1. CdLi2Se4Si (space group I-4): PBEsol D_calc 4.086 g/cm³, average nearest-neighbor distance 2.394 angstrom, lattice parameter a 5.894 angstrom, lattice parameter c 11.00 angstrom, mean bond length between the Li site and its 4 nearest neighbours 2.550 angstrom
2. La2O6ScY (space group Amm2): MACE-MPA-0 (machine-learned potential) lowest zone-center optical phonon frequency (negative if imaginary) 81.43 1/cm
3. Ag2AuSn (space group Fm-3m), lattice parameters set to LiAg2Sn values: PET-MAD-S 1.6 (machine-learned potential) lowest zone-center optical phonon frequency (negative if imaginary) 89.21 1/cm
4. LaNbO4 (space group P-4m2): MS2 mean atomic volume 12.6 Å3/atom; vs experiment: LaNbO4 (C2/c): volume = 13.85 Å³/atom (diffraction)
5. C7GeSi8 (space group Pm): PET-OMat-S (machine-learned potential) (remark: without LO-TO splitting) ω_max(Γ) 845 1/cm
6. Rh5Sc (space group P6/mmm): MACE-MPA-0 (machine-learned potential) mean atomic volume 16.6 Å3/atom
7. HoAs (space group Fm-3m), -3% biaxial strain in the (110) plane: PBE (remark: not the ground state) mean Fermi speed 0.305 10⁵ m/s, largest local magnetic moment (spin contribution) 3.746 Bohr magnetons
8. BiK2O6Ta (space group P4/mmm): PBEsol mean atomic volume 13.6 Å3/atom
9. MgPbS5Zn3 (space group R3m): PW91 (remark: without LO-TO splitting) ω_max(Γ) 375 1/cm
10. CuBiPCl (space group Pmn21): PBEsol mean atomic volume 22.1 Å3/atom
11. CaPbS2 (space group P4/mmm): PBE (remark: doubtful) ε(0) 41.0
12. AlAs2B (space group P-4m2): r²SCAN0 calculated minimum direct energy gap 2.230 eV
13. CoSe2 (space group Pa-3), lattice parameters set to CoTe2 values: PBEsol spin polarization near EF 11.20 %, largest local magnetic moment (spin contribution) 1.079 Bohr magnetons
14. MnCo6Pt (space group P4/mmm), -0.75% biaxial strain in the (100) plane: PBE+rVV10L magnetization M 1.21 μ_B/atom
15. CaCdNi4O8 (space group F-43m): LDA lattice parameter a 8.394 angstrom, D_calc 5.786 g/cm³, average nearest-neighbor distance 1.958 angstrom
16. FeLiO8S2 (space group C2/m): HSEsol calculated energy gap 3.04 eV
17. GeO6Si2 (space group C2), biaxially strained by +0.5% in the (100) plane: PBE mean atomic volume 13.8 Å3/atom
18. CrCsO3Rb2 (space group P213): PBE+U mean atomic volume 25.5 Å3/atom
19. BaFe2O6Pb (space group P4/mmm), biaxially strained by -1.6% in the (001) plane: MACE-MPA-0 (machine-learned potential) mean atomic volume 12.6 Å3/atom
20. GaInSb2 (space group P3m1): PET-OMat-S (machine-learned potential) isotropic shear modulus μ (Hill approximation) 20.87 GPa, Young's modulus (Voigt–Reuss–Hill average) 53.10 GPa, C11 68.27 GPa, C12 27.68 GPa, C13 19.11 GPa, C33 80.81 GPa
21. Cl2CsK (space group R-3m), under 2 GPa: GW (G0W0@PBE) calculated minimum direct energy gap 7.893 eV
22. AsCd2H (space group P4/mmm): PBE lowest zone-center optical phonon frequency (negative if imaginary) -57.99 1/cm
23. MgSn5O6 (space group Pm), at 2.5 GPa: HSE06@PBE calculated minimum direct energy gap 1.639 eV
24. TaVO5 (space group P2/m): PBE (remark: doubtful: it includes the strain energy of another functional's geometry) formation energy from the elements -2.37 eV/atom
25. O2Th (space group Fm-3m), biaxially strained by +2% in the (001) plane: SevenNet-l3i5 (machine-learned potential) strain energy per atom 14.24 meV atom⁻¹, average in-plane normal stress (+ tensile, − compressive) 7.558 GPa
26. GeO6Pb2Ru (space group I4/m): PBEsol formation energy from the elements -1.21 eV/atom
27. B5InN4P2 (space group P3m1): PBE+D3(BJ) DOS within ~0.4 eV of EF 0.254 states/eV per atom
28. CCr3N4Ta2 (space group Amm2), lattice parameters set to Ta2Nb3CN4 values: PBEsol magnetization M 0.17 μ_B/atom
29. O4Sc2Zn (space group R3m): PBE formation energy from the elements -2.85 eV/atom
30. MoS3SeW (space group P3m1): HSE06@PBE calculated energy gap 1.12 eV
31. FH2La (space group P6/mmm), -1% axial strain in the [11-20] direction: PBEsol average transverse strain 0.165 %
32. CdY (space group Pm-3m), lattice parameters set to TmCd values: LDA average nearest-neighbor distance 3.146 angstrom, mean bond length between the Y site and its 8 nearest neighbours 3.146 angstrom